Simulation summary

Q: What does DFT (LDA) give for In₂Ga₂Se₂STe (space group Cm, no. 8)?
A: The bulk modulus B0 is 31 GPa.

Q: What does r2SCAN+D3(BJ) give for HfPtS₄ (space group P-3m1, no. 164) (-1% equibiaxial strain in (0001))?
A: The mean atomic volume is 20.3 A^3/atom.

Task: estimate the DFT-HSE06 result for HfO₂ (space group P4₂/nmc, no. 137) (under +1.8% shear between [001] and [110]).
Answer: average nearest-neighbour interatomic distance 2.061 Å, smallest first-neighbour distance of oxygen 2.061 Å and maximum distance from O to its first-shell neighbors 2.066 Å

Q: What does r2SCAN+SOC give for Mo₅W (space group P4/mmm, no. 123) (constrained to the Ta₅W lattice)?
A: The calculated band gap is 0.00 eV.

Q: What does DFT-HSE06 give for Ca₆Ge₂O (space group Fm-3m, no. 225)?
A: The wavenumber of the lowest-lying optical phonon at the Brillouin zone centre (negative if imaginary) is -66.42 cm-1.

Task: estimate the DFT (LDA) result for Zr₂S₂SeTe (space group P3m1, no. 156).
Answer: formation energy per atom -1.39 eV per atom

Q: What does BEEF-vdW give for Ti₄AuAg (space group P4/mmm, no. 123)?
A: The density of states within about 0.2 eV of the Fermi energy is 0.701 states/eV per atom.

Task: estimate the DFT-PBEsol result for In₃GaP₃Bi (space group Cm, no. 8).
Answer: bulk modulus B0 57 GPa

Task: estimate the vdW-DF-cx result for 3R-TaSe₂ (space group R3m, no. 160) (at a pressure of 6 GPa) (remark: without LO-TO splitting).
Answer: highest Γ-point phonon frequency 261 cm-1

Task: estimate the PBEsol+DMFT result for Ba₂FeO₃ (space group Immm, no. 71).
Answer: calculated band gap 1.47 eV

Task: estimate the DFT-r2SCAN result for AgMgRhH₆ (space group F-43m, no. 216).
Answer: static dielectric constant 18.9

Task: estimate the DFT-PBEsol result for SrRuP (space group P4/nmm, no. 129).
Answer: wavenumber of the lowest-lying optical phonon at the Brillouin zone centre (negative if imaginary) 85.49 cm-1

Q: What does DFT-HSE06 give for K₂CaZn₂Te₄ (space group C2/m, no. 12)?
A: The calculated smallest valence-to-conduction band gap at the same k-point is 2.159 eV.

Task: estimate the SCAN+rVV10 result for Pb₂SBr₂ (space group R-3m, no. 166).
Answer: harmonic mean of the directional hole effective masses 0.470 mₑ

Task: estimate the DFT-PBEsol result for BaMg₃La₂ (space group P4/mmm, no. 123).
Answer: bulk modulus B0 28 GPa

Q: What does DFT-PBEsol give for VGaRu2 (space group P4/mmm)?
A: The density of states within about 0.2 eV of the Fermi energy is 0.442 states/eV per atom, the average vF is 3.551 10⁵ m/s, the VRH shear modulus G is 107.9 GPa, the polycrystalline Young's modulus (Hill) is 284.3 GPa, the stiffness matrix element C11 is 373.6 GPa and the stiffness matrix element C12 is 215.0 GPa.

Q: What does DFT-r2SCAN give for Lu2Hf2O5Se2 (space group I4/mmm) (remark: without LO-TO splitting)?
A: The highest Γ-point phonon frequency is 857 cm-1.

Q: What does DFT-PBEsol give for Mn₂Fe₂Ni (space group I4mm, no. 107) (remark: doubtful)?
A: The density of states within about 0.2 eV of the Fermi energy is 1.047 states/eV per atom, the spin polarization around the Fermi energy is 25.10 %, the VRH shear modulus G is 109.2 GPa, the polycrystalline Young's modulus (Hill) is 277.2 GPa, the stiffness matrix element C11 is 438.0 GPa and the stiffness matrix element C12 is 16.89 GPa.

Task: estimate the DFT-r2SCAN result for hexagonal ZnSe (-4.5% equibiaxial strain in (10-10)) (remark: without LO-TO splitting).
Answer: highest Γ-point phonon frequency 243 cm-1
In the lab, unstrained ZnSe (zinc blende, F-43m) shows a highest zone-centre phonon of 205 cm⁻¹ (powder, 300 K, Raman scattering).

Q: What does SevenNet-l3i5 (machine-learned potential) give for TiPt₂Ni (space group P4/mmm, no. 123)?
A: The mean atomic volume is 14.3 A^3/atom.

Q: What does DFT-PBEsol give for KPt₂As₂ (space group I4/mmm, no. 139)?
A: The product of resistivity and electron mean free path along the c direction is 109.6 10⁻¹⁶ Ω m².

Task: estimate the DFT-PBEsol result for Ti₂Zr₄N₃ (space group Cm, no. 8).
Answer: density of states within about 0.2 eV of the Fermi energy 0.797 states/eV per atom, VRH shear modulus G 88.37 GPa, polycrystalline Young's modulus (Hill) 229.0 GPa, ν (Hill average) 0.296, polycrystalline P-wave velocity 6.867 km s⁻¹ and polycrystalline transverse sound velocity 3.697 km s⁻¹

Q: What does r2SCAN+D3(BJ) give for PbBrI (space group R-3m, no. 166) (at a pressure of 1 GPa)?
A: The wavenumber of the lowest-lying optical phonon at the Brillouin zone centre (negative if imaginary) is 20.79 cm-1.

Q: What does DFT-PBEsol give for Co₂NiAl₃ (space group C2/m, no. 12)?
A: The density of states within about 0.2 eV of the Fermi energy is 0.460 states/eV per atom, the VRH shear modulus G is 94.39 GPa, the polycrystalline Young's modulus (Hill) is 239.3 GPa, the ν (Hill average) is 0.268, the polycrystalline P-wave velocity is 7.016 km s⁻¹ and the polycrystalline transverse sound velocity is 3.953 km s⁻¹.

Q: What does PET-OMAD-S (machine-learned potential) give for Hg₃SnSeTe₃ (space group P4/mmm, no. 123)?
A: The mean atomic volume is 26.9 A^3/atom.

Q: What does DFT-PBEsol give for scheelite-type BaMoO₄ (space group I4₁/a, no. 88) (-0.75% equibiaxial strain in (001))?
A: The wavenumber of the lowest-lying optical phonon at the Brillouin zone centre (negative if imaginary) is 73.28 cm-1, the one-third of the trace of the high-frequency dielectric tensor is 3.681, the mean long-wavelength refractive index is 1.919 and the Δn (ne − no) is -0.004.

Task: estimate the revTPSS result for V₂NbFe (space group Fm-3m, no. 225).
Answer: mean atomic volume 13.2 A^3/atom

Task: estimate the DFT-r2SCAN result for ordered Ge₀.₂₅Si₀.₇₅ (space group P-4m2, no. 115) (uniaxial ε_[100] = +2.4%, ε⊥ = 0).
Answer: elastic strain energy 6.597 meV per atom and uniaxial stress (+ tensile, − compressive) 4.258 GPa

Q: What does r2SCAN+SOC give for CrIr3 (space group Pm-3m)?
A: The calculated band gap is 0.00 eV.

Task: estimate the AM05 result for TlMgInI2Br4 (space group C2).
Answer: calculated smallest valence-to-conduction band gap at the same k-point 2.221 eV

Q: What does DFT-PBEsol give for SrCaBi2F10 (space group C2)?
A: The mean atomic volume is 13.9 A^3/atom.

Task: estimate the DFT-PBEsol result for Mg₂GeO₄ (space group Cmc2₁, no. 36).
Answer: formation energy per atom -2.32 eV per atom